Pd2PtNi3 [R-3m]; LDA (VWN); net moment: 0.5 μB per atom
Nb4W2RuCu [R-3m]; HISS; density of states within about 0.2 eV of the Fermi level: 0.441 states/eV per atom
CuV3O8 [C2/m], +0.5% (010) biaxial strain; GGA-PBEsol (remark: doubtful); energy relative to the unstrained cell: 0.139 meV/atom
IrCu4Ag [P3m1], ε_[11-20] = +2%, uniaxial; HISS; computed band gap: 0.0 eV
Pb2SnMg2Se5 [I4mm]; TPSS; mean electron mass: 0.15 electron masses
CoPt6Cu5 [Immm]; GGA-PBEsol; net moment: 0.3 μB per atom
Pb3Mn5S8 [P3m1]; r²SCAN (remark: not the ground state); net moment: 1.6 μB per atom
GaAlBSb3 [Cm], P1-type order, 57% pairs of dissimilar atoms; PET-OMat-S (machine-learned potential); volume: 26 Å³ per atom
C8H12 [C2/c], under 6 GPa pressure; rVV10 (remark: without LO-TO splitting); top optical phonon: 3206 cm⁻¹
C4H6O2Se2 [P-1]; r2SCAN+D3(BJ); density: 2.543 g/cm³; mean distance to the nearest neighbour: 1.226 Å; lattice constant b: 5.835 Å; lattice constant c: 10.53 Å; mean distance from the Se site to its first shell of neighbours: 1.975 Å
Cd2GeSe4 [Aem2]; DFT-LDA (remark: doubtful: it includes the strain energy of another functional's geometry); energy of formation: -0.3 eV per atom
Mo3Si5Ge [C2]; GGA-PBEsol; computed band gap: 0.0 eV
C6H3I3 [P2_12_12_1], under 1.5 GPa pressure; r2SCAN+D3(BJ); computed band gap: 3.0 eV
Li2FeO4 [Cmcm]; PET-OMat-S (machine-learned potential) (remark: not the ground state); volume: 11 Å³ per atom
A15 Cr3Ir, +3% (001) biaxial strain; PET-OMat-S (machine-learned potential); energy relative to the unstrained cell: 29.16 meV/atom; mean in-plane stress, positive in tension: 11.53 GPa
HfMn2AsP [P4/mmm]; PBEsol+SOC; density of states within about 0.4 eV of the Fermi level: 0.811 states/eV per atom
RbTlSc2S4 [P-6m2]; GAM; elastic constant C33: 92.68 GPa; elastic constant C44: 20.84 GPa; Poisson's ratio (Hill average): 0.266; longitudinal speed of sound in a polycrystal: 4.384 km/s; transverse speed of sound in a polycrystal: 2.476 km/s; elastic Debye temperature: 281.3 K
InGa3Al2As2Sb4 [P1], ε_[010] = +1%, uniaxial; HSE; volume: 28 Å³ per atom
In5N2PAs2 [R3m]; r²SCAN; volume: 22 Å³ per atom
gold(III) chloride [P2_1/c]; HSEsol; computed smallest direct gap: 2.645 eV
YAl3N4 [R3m]; PET-OMat-S (machine-learned potential); volume: 12 Å³ per atom
rhombohedral double perovskite Ba2BiTaO6; HSE; computed band gap: 3.6 eV [expt.: Ba2BiTaO6 (R-3): band gap 3.2 eV (film, 40 nm, optical absorption)]
C3H7NO2Se [P2_12_12_1]; r2SCAN+D3(BJ); computed band gap: 4.7 eV
Mg2HfBiO6 [R3], +2.4% (0001) biaxial strain, out-of-plane dimension fixed; GGA-PBEsol; density of states within about 0.2 eV of the Fermi level: 0.478 states/eV per atom; energy relative to the unstrained cell: 13.90 meV/atom; mean in-plane stress, positive in tension: 7.827 GPa
GaAl4BP6 [Cm], ε_[010] = +3%, uniaxial; MS2; computed smallest direct gap: 1.519 eV
Ni2Cu3 [Immm], +1% (100) biaxial strain; HSE; density of states within about 0.2 eV of the Fermi level: 0.305 states/eV per atom; largest spin moment on one atom: 0.912 μB
SmRhP [I4_1md]; HSE; net moment: 1.7 μB per atom
ErP [Fm-3m], +3.6% biaxial strain in the (110) plane, other dimensions held; GGA-PBEsol (remark: not the ground state); net moment: 1.4 μB per atom
Ti2W2CoPt3Si8 [C2/m], under 8 GPa pressure; GGA-PBEsol; longest distance from Pt to its first shell of neighbours: 2.505 Å; change in volume: -4.072 %
Hf2NiSi2 [C2/m], -2.4% biaxial strain in the (001) plane; GGA-PBEsol; computed band gap: 0.0 eV
In4Al2P5As [P3m1], -1.6% (0001) biaxial strain; HSEsol; computed band gap: 1.5 eV
TaCoNi2 [Amm2], +3% biaxial strain in the (001) plane, other dimensions held; WC; density of states within about 0.2 eV of the Fermi level: 0.467 states/eV per atom